Calculations on In3Al2Ga2SbAs6 [Cm, monoclinic] with SevenNet-l3i5 (machine-learned potential) yield a highest Γ-point phonon frequency of the simulation cell of 315.6 1/cm and a mixing enthalpy with respect to Cm In3Ga4SbAs6 and Cm In3Al4SbAs6 of -5.122 meV atom⁻¹.
Calculations on AlAs (+0.75% isotropic strain within the (001) plane) with r2SCAN meta-GGA yield a calculated lowest direct bandgap of 2.519 eV. Experiment gives unstrained AlAs (F-43m) a smallest direct gap of 3.0 eV (298 K).
With SG4, we obtain for Al3BP4 [Amm2, orthorhombic] a calculated bandgap energy of 0.67 eV.
Calculations on LaAu2GeSi [I4mm, tetragonal] with HISS (remark: without LO-TO splitting) yield a highest phonon wavenumber at q = 0 (without LO–TO splitting) of 368 1/cm.
Calculations on Hf2RuCu [Fm-3m, cubic] with DFT (PBEsol) yield an E_f of -0.38 eV/atom.
Calculations on Zn2SiO4 [Pbam] with r2SCAN meta-GGA (remark: without LO-TO splitting) yield a highest phonon wavenumber at q = 0 (without LO–TO splitting) of 818 1/cm.
With PBEsol+D3, we obtain for Al3As2Sb [P3m1, trigonal] an average volume per atom of 25.0 Å3/atom.
Calculations on La3SnO [Pm-3m, cubic] (+0.8% isotropic strain within the (001) plane) with SevenNet-0 (machine-learned potential) yield an elastic strain energy of 0.868 meV atom⁻¹ and an average in-plane stress (σxx + σyy)/2 (tensile > 0) of 0.662 GPa.
Calculations on AlInSbBi [Pmm2, orthorhombic] with DFT-LDA yield a min. optical phonon freq. at Γ (imag. as negative) of 36.33 1/cm.
Calculations on TiPdCu2 [Pmmn] with DFT (PBEsol) yield an average volume per atom of 13.2 Å3/atom.
With DFT (PBEsol), we obtain for VPd2Pt [P4/mmm, tetragonal] an average volume per atom of 14.2 Å3/atom.
Calculations on Cd3SSeTe [Cm] with SevenNet-0 (machine-learned potential) yield a bulk elastic modulus of 41 GPa.
With HSE06 hybrid DFT, we obtain for Ge4PbC3 [P3m1] (on the lattice of Ge4SnC3) (remark: doubtful) a mean density of states in a window of roughly ±0.2 eV centred on EF of 0.091 states/eV per atom.
Calculations on TaNiSi4 [R-3m] with PET-OMat-S (machine-learned potential) (remark: without LO-TO splitting) yield a highest phonon wavenumber at q = 0 (without LO–TO splitting) of 378 1/cm.
With PBEsol+DMFT, we obtain for CrGeN2 [P6_3/mmc, hexagonal] a largest paramagnetic-state d-shell local moment at long times of 0.355 μB, a largest unscreened (instantaneous) d-shell local moment of 1.943 μB and an effective mass enhancement of 1.388.
Calculations on La4Y2O9 [P-3m1, trigonal] with HSE06 hybrid DFT yield a calculated bandgap energy of 5.41 eV.
With DFT-LDA, we obtain for NbPtGa [F-43m, cubic] (-1% [001] uniaxial strain) an average volume per atom of 17.5 Å3/atom.
Calculations on ordered BeS0.5Se0.5 [P-4m2, tetragonal] (at 4 GPa) with DFT (PBEsol) yield a min. optical phonon freq. at Γ (imag. as negative) of 176.9 1/cm, an average κL at room temperature of 112.9 W m⁻¹ K⁻¹, an in-plane (⊥ c) lattice thermal conductivity at room temperature of 128.5 W m⁻¹ K⁻¹, a c-axis κ_lat at room temperature of 81.52 W m⁻¹ K⁻¹ and a κl,avg (300 K, no isotope scattering) of 160.0 W m⁻¹ K⁻¹.
Calculations on SrMg2Hf2O7 [I4/mmm] with DFT (PBEsol) yield a min. optical phonon freq. at Γ (imag. as negative) of 14.92 1/cm, a direction-averaged optical dielectric constant of 4.149, a n∞ (orientational average) of 2.037 and a birefringence Δn (ne − no) of -0.051.
With LDA+U, we obtain for LaPtSn2Si [I4mm, tetragonal] an average volume per atom of 22.0 Å3/atom.
Calculations on GeInSbSe [P3m1, trigonal] with SevenNet-0+D3(BJ) (machine-learned potential) yield a shear modulus (VRH average) of 8.77 GPa, a modulus of elasticity (Hill average) of 24.10 GPa, a stiffness matrix element C11 of 55.13 GPa, a stiffness matrix element C12 of 27.98 GPa, a stiffness matrix element C13 of 19.46 GPa and a stiffness matrix element C33 of 46.68 GPa.
Calculations on Hf3B4 [Immm, orthorhombic] with r2SCAN meta-GGA yield a min. optical phonon freq. at Γ (imag. as negative) of 148.6 1/cm.
With SCAN+rVV10, we obtain for TaGa2Al [I-4m2] an average volume per atom of 15.3 Å3/atom.
With TM, we obtain for CaAgP [P6_3/mmc, hexagonal] an average volume per atom of 20.2 Å3/atom. Experiment gives CaAgP (P-62m) a volume of 19.93 Å³/atom (diffraction).
Calculations on LiCaCoH6 [F-43m, cubic] (+1% isotropic strain within the (110) plane) with r2SCAN meta-GGA yield a static dielectric constant κ of 12.5.
With DFT (PBEsol), we obtain for BSi2As [I-42d, tetragonal] a min. optical phonon freq. at Γ (imag. as negative) of 143.2 1/cm.
Calculations on LaNaOTe [P4/nmm] with BLYP yield a direction-averaged optical dielectric constant of 5.890, a n∞ (orientational average) of 2.427 and a birefringence Δn (ne − no) of -0.105.
Calculations on NbAu2 [P6/mmm, hexagonal] with DFT (PBEsol) yield a mean density of states in a window of roughly ±0.2 eV centred on EF of 0.315 states/eV per atom and a mean Fermi speed of 6.230 10⁵ m/s.
Calculations on FePb [Cmmm, orthorhombic] with AM05 yield a mean density of states in a window of roughly ±0.4 eV centred on EF of 0.845 states/eV per atom, a spin polarization ratio near the Fermi energy of -36.60 % and a largest local spin magnetic moment μ_spin of 2.455 μB.
Calculations on Cs2PbZn2Se3S [Cm, monoclinic] with DFT (PBEsol) yield a polycrystalline transverse sound velocity of 1.702 km/s and a ΘD (elastic) of 183.1 K.
Calculations on V3AuCu [I4mm, tetragonal] with PET-OMat-S (machine-learned potential) yield a shear modulus (VRH average) of 49.89 GPa, a modulus of elasticity (Hill average) of 136.3 GPa, a stiffness matrix element C11 of 234.2 GPa, a stiffness matrix element C12 of 138.3 GPa, a stiffness matrix element C13 of 135.2 GPa and a stiffness matrix element C33 of 239.0 GPa.
Calculations on SrRuGe3 [I4mm, tetragonal] with HSE06 hybrid DFT (remark: doubtful: it includes the strain energy of another functional's geometry) yield an E_f of -0.42 eV/atom.